Calculated properties

| Formula | Symmetry | System | experiment | Functional | Calculated bandgap [eV] |
|---|---|---|---|---|---|
| La2PtSe | R-3m, #166 | (11-20) face, 12.4 Å thick | - | DFT-r2SCAN | 0.00 |
| Li2SrAsH | Cmcm, #63 | - | - | DD-RSH-CAM | 2.06 |
| La4Zn2In | R-3m, #166 | (10-11) face, 8.9 Å thick | - | WC | 0.00 |
| Ba2InO3Br | P4/nmm, #129 | - | - | DFT-HSE06 | 3.30 |
| Cu2GeS3 (copper germanium sulfide) | Imm2, #44 | (010) face, 22.1 Å thick | bulk Cu2GeS3 (Cc): band gap 1.59 eV (exciton photoluminescence) | DFT-HSE06 | 0.69 |
| InNbO3 | R-3, #148 | nanosheet, 1L | - | DFT-HSE06 | 3.26 |
| Au2Cu2Sn | P4/mbm, #127 | (100) face, 13.8 Å thick | - | DFT-HSE06 | 0.00 |
| HfTi3MoIr3 | C2/c, #15 | - | - | DFT-PBEsol | 0.00 |
| TiPt7 | I4/mmm, #139 | (100) face, 9.7 Å thick | - | DFT-HSE06 | 0.00 |
| Ta4W3Mo4 | C2/m, #12 | (110) face, 8.9 Å thick | - | DFT (LDA) | 0.00 |
| ordered In0.6Al0.4P0.8As0.2 | Imm2, #44 | - | - | BEEF-vdW | 1.29 |
| ordered Ta3.5Nb0.5N3 | C2/m, #12 | - | - | DFT-HSE06 | 0.00 |